Computed values

r2SCAN+U fit to orders, mean field run on TiVCl6 (R-3), transition: Curie finished: Curie temperature T_C in the mean-field approximation (energy-mapping method) = 47 K
rev-vdW-DF2 run on CaBi2Te2Se2 (R-3m) finished: formation energy = -0.8 eV/atom
r²SCAN run on BF4Li (I41/amd) finished: mean atomic volume = 10 Å3/atom [observed: BF4Li (P3121): volume 12.67 Å³/atom (200 K, diffraction)]
mBJ run on Li3MoNaO5 (P-1) finished: calculated difference between the lowest direct gap and the fundamental band gap in mBJ = 0.02 eV
HSE06 run on Cl6Ra2Sn (P31m) finished: calculated band gap = 4.5 eV
r2SCAN+rVV10 run on MnI2·2H2O (Pmm2) finished: formation energy = -0.9 eV/atom [observed: MnI2(H2O)2 (phase not stated): formation enthalpy -201.4 kcal/mol (298 K)]
r²SCAN run on B4VW (P63mc) finished: shear modulus = 252.1 GPa, Young's modulus = 593 GPa
r²SCAN run on K4Mn5Fe3As8 (C222) finished: ρ_calc = 4.35 g/cm3, cohesive energy (E_coh) = 3.36 eV/atom, DOS at E_F = 0.403 per eV per atom